Calculated properties

With rev-vdW-DF2, we obtain for S$_3$V [No. 63] (at p = 1 GPa) an electronic DOS in a window of about ±0.2 eV centered on the Fermi energy of 0.371 states/eV per atom.
Calculations on In$_3$Rh$_4$Sc [No. 166] (under +6.75% shear between [1$\bar{1}$00] and [0001]) with HSEsol yield a calculated bandgap of 0.00 eV.
Calculations on GaN$_4$Sc$_2$Y [No. 47] with r2SCAN meta-GGA yield a ρ of 5.348 g cm⁻³, a mean nearest-neighbour (NN) spacing of 2.213 angstrom, a unit cell dimension a of 3.194 angstrom, a lattice parameter b of 4.665 angstrom, a c-axis lattice parameter of 6.348 angstrom and a mean Ga-site bond distance (CN = 6) of 2.214 angstrom.
In experiments on unstrained SrSnO3 (Pnma), the volume is 13.13 Å³/atom (diffraction). With AM05, we obtain for cubic perovskite strontium stannate ((111)-plane biaxial strain: -1.5%) an atomic volume of 13.2 A^3/atom.